Volume: theory against experiment

EuOBr (P4/nmm): calculated: r2SCAN+D3(BJ) 20.54 Å³/atom; r²SCAN 21.61 Å³/atom; r2SCAN+rVV10 20.45 Å³/atom; GGA-PBE 23.77 Å³/atom; MACE-MPA-0 (machine-learned potential) 23.19 Å³/atom; rev-vdW-DF2 20.26 Å³/atom; GGA-PBEsol 20.2 Å³/atom | experiment: 20.57 Å³/atom (diffraction)
Mg3Pt (P63/mmc): calculated: r²SCAN 18.93 Å³/atom | experiment: 18.87 Å³/atom (diffraction)
CH5ClNO3PZn (P21/c): calculated: r2SCAN+rVV10 10.8 Å³/atom | experiment: 11.09 Å³/atom (diffraction)
C6H6IKO4S (P21/c): calculated: r2SCAN+rVV10 12.7 Å³/atom | experiment: 13.53 Å³/atom (296 K, diffraction)